Calculated properties

Calculations on Te substituting for As (site 1 of 3) in In2Ga3As3Sb2 (space group Cm) (1 in 9) with r²SCAN (remark: doubtful) yield a lattice parameter a of 14.25 Å, a unit-cell edge length c of 10.52 Å and a volume change per atom of 2.822 %. With PBEsol, we obtain for nickel germanide (NiGe4) (space group P4/nbm) a lattice parameter a of 5.608 Å, a unit-cell edge length c of 5.208 Å, a density of 7.082 g/cm3, a mean nearest-neighbor separation of 2.460 Å and a shortest interatomic distance of 2.460 Å. Calculations on the Fe-Co-Mn compound FeCoMn4 (space group P2_1/m) with PBEsol (remark: doubtful) yield a lattice parameter a of 4.247 Å, a lattice constant b of 4.923 Å, a unit-cell edge length c of 6.006 Å, a density of 8.848 g/cm3, a mean nearest-neighbor separation of 2.428 Å and an angle between the a and c axes of the conventional cell of 90.58 °. With r²SCAN, we obtain for Fe substituting for Co in CoPS (space group Pca21) (1 in 8) a lattice parameter a of 5.414 Å, a lattice constant b of 5.436 Å, a unit-cell edge length c of 5.403 Å, a ⟨d⟩ from the doped site to its 6 NNs of 2.283 Å and a volume change per atom of 0.716 %. With r²SCAN, we obtain for potassium-site sodium (Na_K) in CsK2ScP2O8 (space group P-3m1) (site fraction 1/4) a lattice parameter a of 5.471 Å, a unit-cell edge length c of 7.804 Å, a ⟨d⟩ from the doped site to its 7 NNs of 2.793 Å and a volume change per atom of -1.972 %. With r²SCAN, we obtain for yttrium-site lanthanum (La_Y) in Y-Al compound YAl6 (space group P4/nbm) (site fraction 1/4) a lattice parameter a of 5.890 Å, a unit-cell edge length c of 7.899 Å, a ⟨d⟩ from the doped site to its 12 NNs of 3.217 Å and a volume change per atom of 1.501 %. Calculations on Y2OsNiSi2Ge2 (space group Pm) with r²SCAN yield a lattice parameter a of 4.101 Å, a lattice constant b of 4.140 Å, a unit-cell edge length c of 8.645 Å, a density of 7.314 g/cm3, a mean nearest-neighbor separation of 2.510 Å and a mean Ge–neighbor distance (3 nearest neighbors) of 2.395 Å. With PBEsol, we obtain for bismuth-site tellurium (Te_Bi) in indium bismuthide (space group P4/nmm) (site fraction 1/16) a lattice parameter a of 4.929 Å, a unit-cell edge length c of 4.831 Å, a ⟨d⟩ from the doped site to its 4 NNs of 3.043 Å and a volume change per atom of 0.258 %. Calculations on sulfur-site bromine (Br_S) in gold gallium sulfide (AuGaS2) (space group R-3m) (doped with 25% bromine) with r²SCAN yield a lattice parameter a of 3.682 Å, a unit-cell edge length c of 22.51 Å, a ⟨d⟩ from the doped site to its 4 NNs of 2.791 Å and a volume change per atom of 9.250 %. Calculations on AlB2-type chromium diboride with PBEsol yield a lattice parameter a of 2.953 Å, a unit-cell edge length c of 2.937 Å, a density of 5.512 g/cm3, a mean nearest-neighbor separation of 1.887 Å and a shortest interatomic distance of 1.705 Å. Measurements on it find a = 2.969, c = 3.066 Å (θ, AlB2 type) and a density of 5.2 g/cm³ (theoretical density). With r²SCAN, we obtain for indium gallium arsenide (InGa2As3) (space group Pmm2) a lattice parameter a of 4.109 Å, a lattice constant b of 12.35 Å and a unit-cell edge length c of 5.819 Å. With r²SCAN, we obtain for ordered Ge0.75Si0.25 (space group R3m) a lattice parameter a of 3.966 Å and a unit-cell edge length c of 77.70 Å. Calculations on K3WO3F3 (space group R3) with r²SCAN yield a lattice parameter a of 6.230 Å and a unit-cell edge length c of 15.27 Å. Calculations on Cs substituting for Rb in RbH3O2 (space group Cmc21) (1 in 6) with HSE06 yield a lattice parameter a of 4.235 Å, a lattice constant b of 11.34 Å, a unit-cell edge length c of 6.091 Å, a ⟨d⟩ from the doped site to its 22 NNs of 3.232 Å and a volume change per atom of 2.396 %. With r²SCAN+D3(BJ), we obtain for tantalum molybdenum sulfide (TaMoS4) (space group R3m) a lattice parameter a of 3.249 Å and a unit-cell edge length c of 36.43 Å. With r²SCAN, we obtain for V3B3C (space group Cmcm) a lattice parameter a of 3.006 Å, a lattice constant b of 26.73 Å, a unit-cell edge length c of 2.957 Å, a density of 5.515 g/cm3, a mean nearest-neighbor separation of 1.906 Å and a shortest interatomic distance of 1.712 Å. With PBEsol, we obtain for InAl5N3P3 (space group P3m1) a lattice parameter a of 3.537 Å and a unit-cell edge length c of 17.20 Å. With r²SCAN, we obtain for titanium-site zirconium (Zr_Ti) in Ti-Pd-Zn compound Ti2PdZn (space group I4/mmm) (site fraction 1/18) a lattice parameter a of 3.917 Å, a unit-cell edge length c of 8.054 Å, a ⟨d⟩ from the doped site to its 12 NNs of 2.846 Å and a volume change per atom of 1.105 %. With r²SCAN+rVV10, we obtain for antimony-site rhenium (Re_Sb) (site 1 of 2) in trigonal GST-147 (site fraction 1/12) a lattice parameter a of 4.264 Å, a unit-cell edge length c of 23.54 Å, a ⟨d⟩ from the doped site to its 6 NNs of 2.711 Å and a volume change per atom of -1.734 %. With r²SCAN, we obtain for lithium-site cobalt (Co_Li) (8-fold site) in Li9NS3 (space group Pm-3m) (site fraction 1/36) a lattice parameter a of 5.484 Å, an average distance from the dopant atom to the nearest neighboring atom of 1.895 Å and a volume change per atom of 0.006 %. Calculations on aluminum-site zinc (Zn_Al) (next to 4 Co and 4 Ni) in Co-Ni-Al compound CoNi3Al2 (space group P4mm) (site fraction 1/8) with PBEsol yield a lattice parameter a of 2.785 Å, a unit-cell edge length c of 8.677 Å, a ⟨d⟩ from the doped site to its 8 NNs of 2.464 Å and a volume change per atom of 0.316 %. With r²SCAN, we obtain for Sn substituting for Si in MnP-type PdSi (space group Pnma) (1 in 16) a lattice parameter a of 5.643 Å, a lattice constant b of 3.458 Å, a unit-cell edge length c of 6.177 Å, a ⟨d⟩ from the doped site to its 8 NNs of 2.714 Å and a volume change per atom of 2.079 %. Calculations on the Mg-Tm compound MgTm (space group Pm-3m) with PBEsol yield a lattice parameter a of 3.806 Å, a density of 5.822 g/cm3, a mean nearest-neighbor separation of 3.296 Å and a shortest interatomic distance of 3.296 Å. As measured, it has a = 3.707 Å (diffraction). With HSE06, we obtain for Hf substituting for Sn in Ca2SnO4 (space group Pbam) (1 in 4) a lattice parameter a of 5.732 Å, a lattice constant b of 9.770 Å, a unit-cell edge length c of 3.263 Å, a ⟨d⟩ from the doped site to its 6 NNs of 2.109 Å and a volume change per atom of 0.294 %.